Computed values

When Nb3Br8 (R-3m) is measured, the optical gap is 0.37 eV (layer-dimerized low-temperature phase, single crystal, FTIR transmission spectroscopy). Calculations on β-triniobium octabromide with r2SCANh yield a calculated smallest direct gap of 1.31 eV. As measured, Ba2SiO4 (Pnma) has a = 7.507, b = 5.811, c = 10.22 Å (powder XRD, on the paper's own axes). Calculations on orthorhombic Ba2SiO4 (Pnma) with HSE06 yield a length of lattice vector b of 5.807 Å and a c-axis length of 10.290 Å. As measured, MoN (P63mc) has a volume of 10.01 Å³/atom (diffraction). Calculations on δ3-molybdenum mononitride with rev-vdW-DF2 yield a V/N of 10.0 A^3/atom. When PbMoO4 (I41/a) is measured, the volume is 14.90 Å³/atom (diffraction). With vdW-DF3-opt2, we obtain for wulfenite (PbMoO4) (I41/a) a V/N of 15.0 A^3/atom. Experimentally, CrSi2 (P6222) has a formation enthalpy of -80 kJ/mol (298 K). With r²SCAN, we obtain for C40 chromium disilicide (P6222) a heat of formation of -0.24 eV atom⁻¹. As measured, TlTaS3 (Pnma) has a volume of 22.97 Å³/atom (diffraction). With revPBE+D3, we obtain for orthorhombic TlTaS3 (thallium tantalum sulfide) (Pnma) a V/N of 22.1 A^3/atom. In experiments on Ba2TbNbO6 (I4/m), the volume is 15.19 Å³/atom (diffraction). With r²SCAN, we obtain for tetragonal Ba2TbNbO6 (barium terbium niobium oxide) (I4/m) a V/N of 15.2 A^3/atom. In experiments on CdCr2S4 (Fd-3m), the static permittivity is 9.79 (spinel, 300 K). Calculations on spinel cadmium chromium sulfide with PBEsol+U (remark: on the crystal relaxed again in that) yield a static k value of 11.5. Experimentally, Ru2MnGa (Fm-3m) has a = 5.992 Å (L21, 298 K). With revPBE+D3, we obtain for L21 Ru2MnGa a unit-cell parameter a of 5.913 Å. With r2SCANh, we obtain for orthorhombic LuCoC2 (lutetium cobalt carbide) (Amm2) a net magnetization of 0.00 μ_B/atom. In the lab, URu2Si2 (I4/mmm) shows a volume of 16.37 Å³/atom (diffraction). With r2SCANh, we obtain for tetragonal URu2Si2 (uranium ruthenium silicide) (I4/mmm) a V/N of 16.6 A^3/atom. Calculations on L12 ScPt3 (r2SCAN-optimized structure) with RPA yield a cohesive energy (E_c) of 6.26 eV atom⁻¹. Experiment gives RbBa2P5O15 (Pc) a volume of 14.94 Å³/atom (173 K, diffraction). Calculations on monoclinic RbBa2P5O15 (Pc) with HSE06 yield a V/N of 15.5 A^3/atom. In experiments on CuAlO2 (R-3m), the electronic permittivity is 3.6 (single crystal, along c, refractive index from interference fringes). With r²SCAN, we obtain for delafossite copper aluminum oxide (R-3m) (structure relaxed with r2SCAN+D4) a clamped-ion dielectric permittivity ε(∞) of 5.27. With PBE0, we obtain for orthorhombic CsGdCdSe3 (cesium gadolinium cadmium selenide) (Cmcm) (remark: in its own antiferromagnetic order) a net magnetization of 0.00 μ_B/atom. Measurements on BeI2 (phase not stated) find a formation enthalpy of -45.1 kcal/mol, or -0.652 eV/atom (298.15 K). With B3LYP, we obtain for beta-beryllium iodide (remark: it relaxed far from the starting structure) a heat of formation of -0.74 eV atom⁻¹. In experiments on MnGeO3 (Pbca), the volume is 12.07 Å³/atom (diffraction). With r²SCAN, we obtain for orthopyroxene-type manganese metagermanate a V/N of 12.2 A^3/atom. As measured, UAl3 (Pm-3m) has a formation enthalpy of -27.3 kcal/mol (298 K). Calculations on AuCu3-type uranium trialuminide with PET-OMat (a learned potential that was trained on PBE), at its own relaxed structure and not DFT's yield a heat of formation of -0.14 eV atom⁻¹. As measured, SrWO4 (I41/a) has a formation enthalpy of -398.3 kcal/mol (298 K). With r²SCAN, we obtain for scheelite strontium tungstate (I41/a) a heat of formation of -2.89 eV atom⁻¹. In experiments on Ca(OH)2 (P-3m1), the shear modulus is 20.9 GPa (single crystal, Brillouin scattering), the Young's modulus is 52.2 GPa (single crystal, Brillouin scattering), the Poisson's ratio is 0.23 (single crystal, Brillouin scattering), the C11 is 102 GPa (single crystal, Brillouin scattering), the C12 is 36.18 GPa (portlandite) and the C13 is 8.9 GPa (single crystal, Brillouin scattering). With rev-vdW-DF2, we obtain for portlandite (calcium hydroxide) an isotropic shear modulus of 22.7 GPa, a polycrystalline Young's modulus E of 56.6 GPa, a ν_iso of 0.246, an elastic stiffness constant C11 of 105 GPa, an elastic stiffness constant C12 of 32.1 GPa and an elastic stiffness constant C13 of 11.6 GPa. With HSEsol, we obtain for BaGd2ZnO5 (Pnma) a calculated band gap of 4.52 eV. In experiments on Cd2SiO4 (Fddd), a = 6.011 Å (single crystal, single-crystal X-ray diffraction, on the paper's own axes). With BEEF-vdW, we obtain for thenardite-type cadmium orthosilicate a unit-cell parameter a of 6.118 Å, a length of lattice vector b of 10.029 Å and a c-axis length of 12.010 Å. With vdW-DF2, we obtain for Li2EuGeS4 (I-42m) a V/N of 22.1 A^3/atom. With HSE06+D3, we obtain for cubic intermetallic CeSn3 (Pm-3m) (remark: in its own antiferromagnetic order) a net magnetization of 0.00 μ_B/atom. In experiments on NbS2Cl2 (C2/m), a = 6.278, b = 11.091, c = 6.693 Å (crystal structure determination, on the paper's own axes). Calculations on monoclinic NbS2Cl2 (C2/m) with optB88-vdW yield a unit-cell parameter a of 6.284 Å, a length of lattice vector b of 11.178 Å, a c-axis length of 6.682 Å and an interaxial angle β of 111.12 deg. Calculations on cesium silver bismuth chloride double perovskite (Fm-3m) with revPBE+D3 yield a heat of formation of -1.48 eV atom⁻¹. As measured, KIO3 (P1) has a static permittivity of 10 (293 K, at 100 kHz). With r2SCAN+rVV10, we obtain for rhombohedral potassium iodate a static k value of 9.3. Measurements on AlAs (F-43m) find a shear modulus of 44 GPa, a Young's modulus of 116 GPa, a Poisson's ratio of 0.3 (zincblende), a C11 of 120 GPa and a C12 of 57 GPa. With HSE06+D3, we obtain for zinc-blende aluminum arsenide (F-43m) an isotropic shear modulus of 45.0 GPa, a polycrystalline Young's modulus E of 114 GPa, a ν_iso of 0.268, an elastic stiffness constant C11 of 122 GPa, an elastic stiffness constant C12 of 62.0 GPa and an elastic stiffness constant C13 of 62.0 GPa. Experimentally, Cs2CO3 (P21/c) has a formation enthalpy of -271.88 kcal/mol (298 K). With SCAN, we obtain for monoclinic cesium carbonate (Cs2CO3) (P21/c) a heat of formation of -1.91 eV atom⁻¹. Calculations on orthorhombic LiEuPSe4 (Ama2) with HSE06+D3 yield a heat of formation of -1.06 eV atom⁻¹. In experiments on FeSO4·H2O (C2/c), the volume is 10.12 Å³/atom (193 K, diffraction). Calculations on szomolnokite (FeSO4·H2O) (C2/c) with MS2 yield a V/N of 10.2 A^3/atom. Calculations on 1T-titanium diselenide with r2SCAN+rVV10, Reuss's bound, as under hydrostatic pressure yield an incompressibility of 31 GPa.